{"formula": "ZnSn7O8", "sg": "Cm, monoclinic", "case": "+1% uniaxial strain parallel to [100]", "xc": "rev-vdW-DF2", "longest Sn bond length in the first coordination shell [Å]": 2.396, "mean lateral strain ε_lat [%]": -0.243}
{"formula": "ZrMo3Te8", "sg": "Pm", "case": "-1.2% uniaxial strain along [001]", "xc": "vdW-DF-C09", "electronic density of states near the Fermi level (within about 0.4 eV) [states/eV per atom]": 0.525}
{"formula": "MoSeTe", "case": "freestanding sheet, uniaxial strain ε_yy = -0.75%, y in-plane and ⊥ shortest lattice vector", "xc": "PET-OMat-S (machine-learned potential)", "wavenumber of the lowest-lying optical phonon at the Brillouin zone centre (negative if imaginary) [1/cm]": 132.9}
{"formula": "Ga3As2Sb", "sg": "I-4m2", "case": "on the lattice of Al3As2Sb", "xc": "r2SCAN", "C33 [GPa]": 100.1, "C44 [GPa]": 48.81, "ν_VRH": 0.229, "v_L (polycrystal) [km/s]": 4.664, "polycrystalline shear wave velocity [km/s]": 2.765, "Debye temperature from elastic constants [K]": 312.0}
{"formula": "CdS", "sg": "P-6m2", "expt.": "CdS (greenockite, P63mc): formation enthalpy = -161.9 kJ/mol (298.15 K)", "xc": "MACE-MPA-0 (machine-learned potential)", "remark": "doubtful: it includes the strain energy of another functional's geometry", "E_form [eV/atom]": -0.36}
{"formula": "bismuth arsenide (BiAs)", "sg": "R3m, rhombohedral", "xc": "PBE", "E_form [eV/atom]": -0.03}
{"formula": "2H-Si0.5Ge0.5", "case": "uniaxial strain ∥ [1-100]: -2.25%, transverse dimensions constant", "expt.": "Si0.5Ge0.5 (diamond-type random alloy, Fd-3m): highest zone-centre phonon = 490 cm⁻¹ (film, 300 K, Raman scattering)", "xc": "PBEsol", "remark": "without LO-TO splitting", "highest Γ-point phonon frequency [1/cm]": 416}
{"formula": "YSc4N5", "sg": "Immm", "case": "-0.8% biaxial strain in the (001) plane", "xc": "r2SCAN", "longest Sc bond length in the first coordination shell [Å]": 2.330, "out-of-plane strain ε_⊥ for the (001) orientation [%]": 0.378}
{"formula": "Ta3SbO10", "sg": "Pmm2, orthorhombic", "case": "+2.4% uniaxial strain parallel to [001]", "xc": "PBEsol", "a [Å]": 3.803, "cell length b [Å]": 3.853, "unit-cell parameter c [Å]": 13.34, "mass per unit volume [g cm⁻³]": 7.006, "avg. NN distance r_NN [Å]": 1.935, "distance from oxygen to the closest atom in its first coordination shell [Å]": 1.885}
{"formula": "GaCoHo", "sg": "Pnma, orthorhombic", "xc": "PBE", "E_form [eV/atom]": -0.50}
{"formula": "Al5CoW2", "sg": "P4/mmm, tetragonal", "xc": "LDA", "magnetization M [μ_B/atom]": 0.19}
{"formula": "Ni6CoMn", "sg": "R-3m, rhombohedral", "xc": "SCAN", "magnetization M [μ_B/atom]": 1.17}
{"formula": "rutile MgF2", "sg": "P42/mnm", "case": "at 5 GPa", "expt.": "MgF2 (P42/mnm) at ambient pressure: optical gap = 11.8 eV (single crystal)", "xc": "GW (G₀W₀@PBE)", "computed electronic band gap [eV]": 11.78}
{"formula": "rutile germanium dioxide", "case": "[110]–[001] shear strain: +4.5%", "xc": "LDA", "hole effective mass (harmonic mean over directions) [m0]": 1.296, "energy difference ΔE with respect to the unstrained lattice [meV/atom]": 9.017, "shear stress [GPa]": 7.074}
{"formula": "CuZnO2", "sg": "R3m", "xc": "PBEsol", "volume per atom [A^3/atom]": 11.5}
{"formula": "silver zinc tin sulfide (Ag2ZnSnS4)", "sg": "I-42m, tetragonal", "case": "ε_biax = +1.6% in the (100) plane", "xc": "PBEsol+D3(BJ)", "computed electronic band gap [eV]": 0.24}
{"formula": "CaH4CdO4", "case": "freestanding sheet", "xc": "optB88-vdW", "computed E_g (direct) [eV]": 3.147}
{"formula": "CaCl2-type vanadium dioxide", "expt.": "VO2 (P21/c): band gap = 0.7 eV (300 K)", "xc": "SCAN", "computed electronic band gap [eV]": 0.00}
{"formula": "Zr2SSe3", "case": "sheet", "xc": "PBEsol", "E_vac − E_CBM [eV]": 5.63}
{"formula": "CdSnS2", "sg": "P4/mmm, tetragonal", "xc": "PBE", "electronic density of states near the Fermi level (within about 0.2 eV) [states/eV per atom]": 0.172, "mean Fermi velocity ⟨v_F⟩ [10⁵ m/s]": 7.196, "Hill-averaged shear modulus G_H [GPa]": 29.55, "E_Hill [GPa]": 76.15, "C11 [GPa]": 97.09, "C12 [GPa]": 53.01}
{"formula": "Al4GaInN6", "sg": "P3m1, trigonal", "case": "at p = 7.5 GPa", "xc": "PBEsol", "hole effective mass (harmonic mean over directions) [m0]": 0.797}
{"formula": "TiSiO4", "sg": "F-43m", "case": "on the lattice of SnSiO4", "xc": "LDA", "compression modulus [GPa]": 90}
{"formula": "zinc-blende mercury telluride", "case": "lattice parameters set to CdTe values", "expt.": "HgTe (zinc blende, F-43m): highest zone-centre phonon = 116 cm⁻¹ (film, 1.5 K, resonant Raman scattering)", "xc": "PBE", "remark": "without LO-TO splitting", "highest Γ-point phonon frequency [1/cm]": 103}
{"formula": "MoCuLi2NaSe4", "sg": "P-42m, tetragonal", "xc": "PET-OMat-S (machine-learned potential)", "remark": "not the ground state", "C11 [GPa]": 39.55, "C12 [GPa]": 18.99, "C13 [GPa]": 18.88, "C33 [GPa]": 48.33, "C44 [GPa]": 1.95}